{"formula": "ScGaLu2O6", "sg": "P-6m2", "case": "+4.5% axial strain in the [1-100] direction", "xc": "DFT (LDA)", "mean electron mass [electron masses]": 0.89}
{"formula": "ZnMgO2", "sg": "R-3m", "measured": "Mg0.5Zn0.5O (alloy): band gap 4.5 eV (film)", "xc": "HSE06@PBE", "theoretical band gap [eV]": 4.46}
{"formula": "VSSe", "case": "two-dimensional structure, same cell size and shape as MoSSe", "xc": "DFT-PBEsol", "density of states within about 0.2 eV of the Fermi level [states/eV per atom]": 0.472, "spin polarisation near the Fermi level [%]": -2.01, "largest spin moment on one atom [μB]": 0.773}
{"formula": "NbTaNa2O6", "sg": "R-3", "xc": "HSE06@PBE", "theoretical smallest direct gap [eV]": 4.110}
{"formula": "Cd2I3Cl", "sg": "R-3m", "xc": "vdW-DF-cx", "bulk modulus [GPa]": 18}
{"formula": "rutile tantalum(IV) oxide", "measured": "TaO2 (I41/a): volume 11.31 Å³/atom (diffraction)", "xc": "SevenNet-0 (machine-learned potential)", "volume [Å³ per atom]": 12.0}
{"formula": "gamma-TiCu", "sg": "P4/nmm", "xc": "DFT-PBE", "lowest optical phonon at the zone centre (negative if imaginary) [cm⁻¹]": 172.0}
{"formula": "LaAg", "sg": "Pm-3m", "measured": "C44 20.9 GPa (270 K, elastic constant measurement), Debye temperature 125 K (cubic, calorimetric)", "xc": "DFT-r2SCAN", "elastic constant C44 [GPa]": 22.47, "Poisson's ratio (Hill average)": 0.361, "longitudinal speed of sound in a polycrystal [km/s]": 3.241, "transverse speed of sound in a polycrystal [km/s]": 1.512, "elastic Debye temperature [K]": 167.5}
{"formula": "Ge3Si3N8", "sg": "P-6", "xc": "DFT-r2SCAN", "energy of formation [eV per atom]": -0.71}
{"formula": "InP3O9", "sg": "Cc", "case": "+1.6% biaxial strain in the (001) plane", "measured": "unstrained InP3O9 (phase not stated): band gap 5.6 eV", "xc": "PBE0@PBE", "theoretical band gap [eV]": 6.93}
{"formula": "Ga3SbN4", "sg": "P3m1", "xc": "GFN1-xTB (tight binding)", "volume [Å³ per atom]": 13.6}
{"formula": "manganese monoantimonide", "sg": "P63/mmc", "measured": "ordered moment 3.3 μB (powder, for Mn, 293 K, form factor extrapolated to H = 0, neutron diffraction)", "xc": "DFT-PBEsol", "density of states within about 0.2 eV of the Fermi level [states/eV per atom]": 0.755, "spin polarisation near the Fermi level [%]": -25.75, "largest spin moment on one atom [μB]": 2.876}
{"formula": "Pb2MnHgO4", "sg": "P4/mmm", "xc": "DFT-PBE", "lattice constant a [Å]": 3.762, "lattice constant c [Å]": 10.31, "density [g/cm³]": 8.356, "mean distance to the nearest neighbour [Å]": 2.256, "shortest distance from Hg to its first shell of neighbours [Å]": 3.224, "longest distance from Hg to its first shell of neighbours [Å]": 3.224}
{"formula": "Ge2Si", "sg": "Imm2", "xc": "DFT-PBEsol", "hole mass (harmonic mean over directions) [m_e]": 0.113}
{"formula": "HfCoSc2Ge3", "sg": "Pnma", "xc": "DFT-PBE", "energy of formation [eV per atom]": -0.69}
{"formula": "Al4P2AsSb", "sg": "Pmm2", "case": "at 4 GPa", "xc": "CHGNet 0.3.0+D3(BJ) (machine-learned potential)", "remark": "without LO-TO splitting", "top optical phonon [cm⁻¹]": 363}